{"compound": "ordered Hg0.5Zn0.5Se", "space_group": "P3m1, trigonal", "method": "PET-MAD-S 1.6 (machine-learned potential)", "compression modulus [GPa]": 52}
{"compound": "gamma′-Ni3Ga", "system": "keeping the Ni3Si lattice", "method": "DFT-PBE", "compression modulus [GPa]": 245}
{"compound": "MnCoPd3Ni3", "space_group": "P-4m2, tetragonal", "method": "PET-OMat-S (machine-learned potential)", "compression modulus [GPa]": 155}
{"compound": "ScCdSi", "space_group": "P-6m2, hexagonal", "method": "DFT-PBE", "compression modulus [GPa]": 75}
{"compound": "body-centered cubic Au", "method": "EAM (force field)", "compression modulus [GPa]": 167, "measured": "Au (fcc, Fm-3m): bulk modulus = 166 GPa"}
{"compound": "Y6ScGaN8", "space_group": "C2/m", "method": "PET-OMAD-S (machine-learned potential)", "compression modulus [GPa]": 167}
{"compound": "TiC", "space_group": "Fm-3m, cubic", "system": "keeping the HfC lattice", "method": "rVV10", "compression modulus [GPa]": 87, "measured": "unstrained TiC (rock-salt, Fm-3m): bulk modulus = 242 GPa"}
{"compound": "Co4HfTaGe4", "space_group": "Cmmm, orthorhombic", "method": "MACE-MPA-0 (machine-learned potential)", "compression modulus [GPa]": 192}
{"compound": "Hf2Ti2CN3", "space_group": "R3m, rhombohedral", "method": "PET-OMAD-S (machine-learned potential)", "compression modulus [GPa]": 252}
{"compound": "BaCuFeAs2", "space_group": "F222", "method": "PET-OMat-S (machine-learned potential)", "compression modulus [GPa]": 48}
{"compound": "ordered ZrS0.5Se1.5", "space_group": "P3m1, trigonal", "method": "GFN1-xTB (tight binding)", "remark": "doubtful: it relaxed to a cell whose proportions differ from the given one's by over 8%", "compression modulus [GPa]": 42}
{"compound": "3C-Ag", "method": "DFT-PBE", "compression modulus [GPa]": 92, "measured": "bulk modulus = 105 GPa"}
{"compound": "Mo6CoCu", "space_group": "Pm-3", "method": "EAM (force field)", "compression modulus [GPa]": 200}
{"compound": "Mo2Co", "space_group": "Fm-3m", "method": "EAM (force field)", "remark": "doubtful: the cell is unstable against strain in DFT", "compression modulus [GPa]": 160}
{"compound": "Ge5HfN8", "space_group": "Pm, monoclinic", "method": "PET-MAD-S 1.6 (machine-learned potential)", "compression modulus [GPa]": 165}
{"compound": "MgNiCo4O8", "space_group": "F-43m, cubic", "method": "PET-OMat-S (machine-learned potential)", "compression modulus [GPa]": 192}
{"compound": "ordered Na0.8Li0.2Br", "space_group": "I4/mmm, tetragonal", "method": "DFT-PBEsol", "compression modulus [GPa]": 23}
{"compound": "CaLaFe2O6", "space_group": "Fm-3m, cubic", "method": "DFT-PBE", "compression modulus [GPa]": 166}
{"compound": "GaAl2As3", "space_group": "P3m1, trigonal", "method": "PBE+D4", "compression modulus [GPa]": 72}
{"compound": "CrNbC", "space_group": "P2/m", "method": "PET-OMat-S (machine-learned potential)", "compression modulus [GPa]": 224}
{"compound": "Sc2FeO3S", "space_group": "P-6m2, hexagonal", "method": "PET-OMat-S (machine-learned potential)", "remark": "doubtful: it relaxed to a cell whose proportions differ from the given one's by over 8%", "compression modulus [GPa]": 44}
{"compound": "Mg5HgSe2Te4", "space_group": "P3m1, trigonal", "method": "PET-MAD-S 1.6 (machine-learned potential)", "compression modulus [GPa]": 39}
{"compound": "ordered Zr1.5Hf1.5N4", "space_group": "Imm2, orthorhombic", "method": "PET-OMAD-S (machine-learned potential)", "compression modulus [GPa]": 212}
{"compound": "Co", "space_group": "Fm-3m", "method": "SevenNet-l3i5 (machine-learned potential)", "compression modulus [GPa]": 100, "measured": "bulk modulus = 182 GPa (300 K)"}